Simulation summary

Y3GaC(100) slab (space group Pm-3m)
functional: r2SCAN
surface energy: 1.2 J m-2

YbLuGa4 (space group Pmma)
functional: r2SCAN
G: 33 GPa
modulus of elasticity: 85 GPa

Mg4(CN2)N2 (space group P2/m)
functional: r2SCAN
heat of formation: -0.7 eV/atom

iron trifluoride (space group Im-3)
functional: r2SCAN+U
magnetization M: 0.0 μB/atom

SiH2Se (space group Cm)
functional: r2SCAN+D4
magnetization M: 0.0 μB/atom

Dy2CoMnO6 (space group P21/m)
functional: r2SCAN
cell volume per atom: 11 Å^3/atom

LiBO2 (space group I-42d)
functional: HSE06
cell volume per atom: 7 Å^3/atom
expt.: LiBO2 (P21/c): volume = 9.26 Å³/atom (diffraction)

K2PdI6 (space group Fm-3m)
functional: HSE06
calculated minimum direct band gap: 0.32 eV

RbMnFeSe3 (space group C222_1)
functional: HSE06
calculated minimum direct band gap: 1.82 eV

Pb3ZrTi2O9 (space group Pmm2)
functional: r2SCAN
G: 44 GPa
modulus of elasticity: 113 GPa

MnAlSb2O6 (space group P1)
functional: r2SCAN+rVV10
heat of formation: -2.1 eV/atom

tribasic sodium phosphate (space group I-42m)
functional: HSE06
cell volume per atom: 14 Å^3/atom